According to HSE06, GaIn3P4 (P-43m, #215) has a ΔH_f of -0.36 eV per atom.
According to LDA, Ca2Zn3Ga (P63/mmc) has a ρ of 5.28 g/cc and an electronic DOS g(E_F) of 0.34 per eV per atom.
According to r2SCAN, OsNa5O6 (C2/m, #12) has a theoretical band-gap energy of 0.21 eV.
According to r2SCAN, AgNaCO3 (C2/m, #12) has a ΔH_f of -1.36 eV per atom.
At the r2SCAN+U level, CoSr3O5 (R3m, #160) shows a theoretical direct band gap of 1.76 eV.
According to HSE06, Rb2Pb2S3 (C2/c) has a theoretical band-gap energy of 2.54 eV.
At the PBE level, Ag3Cs3P2 (R-3m, #166) shows a ρ of 4.93 g/cc, a signed distance to the hull of all other phases (positive above) of -63 meV/atom and a cohesion energy of 2.42 eV per atom.
According to PBE, WYC2 (P6_3/mmc, #194) has a ΔH_f of -0.14 eV per atom.
At the r2SCAN level, CuMgAs (Pmmn, #59) shows a magnetic moment per atom of 0.00 μB per atom.
At the PBEsol level, LiKSi2O5 (Cc, #9) shows a ρ of 2.50 g/cc.
According to r2SCAN+rVV10, Zr2Sc3P4 (C2/m, #12) has a mean atomic volume of 19.9 Å^3/atom.
Experiment gives CaBa2C6O6N6 (R-3) a volume of 12.32 Å³/atom (153 K, diffraction). According to r2SCAN, CaBa2C6O6N6 (R-3, #148) has a mean atomic volume of 12.4 Å^3/atom.
According to HSE06+D3, Sr3ICl5 (R3m) has a theoretical band-gap energy of 5.70 eV.
According to r2SCAN, CoMnThSb2 (I4/mmm, #139) has a ρ of 9.27 g/cc, a signed distance to the hull of all other phases (positive above) of 200 meV/atom, a cohesion energy of 4.21 eV per atom and an electronic DOS g(E_F) of 0.35 per eV per atom.
According to r2SCAN+rVV10, Pt2TlS3 (R-3m, #166) has a ΔH_f of -0.52 eV per atom.
According to r2SCAN, D022 Ni3Ta has an energy released upon reaction with solid Mg of 0.00 eV per atom.
At the r2SCAN+rVV10 level, Si4H11O2(OH) (P1) shows a magnetic moment per atom of 0.00 μB per atom.
At the r2SCAN level, CaTlSiF7 (Cmcm, #63) shows a magnetic moment per atom of 0.00 μB per atom.
At the r2SCAN+U fit to orders, Monte Carlo level, VLiOF3 (P2_1, #4) shows a T_C from J_ij fitted to energies of spin configurations of 24 K.
According to r2SCAN, IrOsLuB2 (C2/c, #15) has a bulk modulus B of 210 GPa.
At the r2SCAN level, Na3ZnO5P (Pna2_1, #33) shows a mean atomic volume of 13.0 Å^3/atom.
At the r2SCAN+rVV10 level, Zr2ScLiSe6 (P-31m, #162) shows a ΔH_f of -1.66 eV per atom.
At the PBE level, OsWGe (F-43m, #216) shows a ρ of 14.11 g/cc, a cohesion energy of 6.79 eV per atom and an electronic DOS g(E_F) of 0.08 per eV per atom.
When SnTe (Fm-3m) is measured, the cohesive energy is 568 kJ/mol (heats of formation). When SnTe (rock salt, Fm-3m) is measured, the density is 6410 kg/m³ (300 K). According to r2SCAN+rVV10, alpha-tin telluride has a ρ of 6.40 g/cc, a signed distance to the hull of all other phases (positive above) of -40 meV/atom and a cohesion energy of 3.27 eV per atom.